Computed values

DFT (PBE) run on L12 Ag3In, under 10 GPa (remark: doubtful) finished: density of states within about 0.2 eV of the Fermi level = 0.286 states/eV per atom
DFT (PBE) run on rhombohedral ordered GeSe0.5Te0.5 (space group #166) finished: lowest optical phonon at the zone centre (negative if imaginary) = -106.8 cm⁻¹
r2SCAN+D3(BJ) run on cubic yttrium chloride YCl (space group #221) finished: density = 5.110 g/cm³, mean distance to the nearest neighbour = 2.972 Å, lattice constant a = 3.432 Å, shortest distance from Y to another atom = 2.972 Å
PET-OMAD-S+D3(BJ) (machine-learned potential) run on trigonal Mo2SSe2Te (space group #156), under 4 GPa finished: volume = 18.1 Å³/atom
rSCAN run on monoclinic silver gallium aluminum oxide Ag2GaAlO4 (space group #12), constrained to the Na2GaAlO4 lattice finished: mean electron mass = 0.29 m_e
r2SCAN+D4 run on wurtzite InP (space group P63mc), -1% uniaxial strain along [0001] finished: energy relative to the unstrained cell = 0.971 meV/atom, uniaxial stress, positive in tension = -1.218 GPa
DFT (PBE) run on NaO (space group Immm), -1.2% biaxial strain in the (010) plane finished: lattice constant a = 3.579 Å, lattice constant b = 4.940 Å, lattice constant c = 6.070 Å, density = 2.413 g/cm³, mean distance to the nearest neighbour = 1.951 Å, shortest distance from O to its first shell of neighbours = 1.541 Å; vs measured: unstrained NaO (P-62m): density = 2.61 g/cm³
PBE+D3(BJ) run on trigonal Se (space group #152), +3% biaxial (0001) strain at constant perpendicular cell length finished: mean distance to the nearest neighbour = 2.434 Å, shortest distance from Se to its first shell of neighbours = 2.434 Å, longest distance from Se to its first shell of neighbours = 2.434 Å
DFT (PBE) run on trigonal ordered Cd0.75Zn0.25Se (space group #156) (remark: without LO-TO splitting) finished: top optical phonon = 209 cm-1
GFN1-xTB (tight binding) run on orthorhombic ordered Ge0.375Si0.625 (space group #35), under 6 GPa (remark: without LO-TO splitting) finished: top optical phonon = 489 cm-1
DFT (PBE) run on orthorhombic W-Pt-Ni compound W2PtNi (space group #47) finished: energy of formation = -0.06 eV/atom
DFT (PBE) run on monoclinic indium aluminum gallium selenide In2AlGaSe6 (space group #8) finished: energy of formation = -0.55 eV/atom
DFT (PBEsol) run on cubic Ni (space group #225) finished: volume = 10.4 Å³/atom; vs measured: volume = 10.94 Å³/atom (293 K, diffraction)
DFT (PBEsol) run on tetragonal aluminum indium gallium arsenide AlInGa2As4 (space group #115), ε_[110] = -2.25%, uniaxial finished: mean transverse strain = 0.775 %
CHGNet 0.3.0 (machine-learned potential) run on hexagonal WC (space group #187), constrained to the WN lattice finished: lowest optical phonon at the zone centre (negative if imaginary) = 389.2 cm⁻¹
PET-MAD-S 1.6 (machine-learned potential) run on orthorhombic ordered Sn0.25Si0.75O2 (space group #25) finished: volume = 8.9 Å³/atom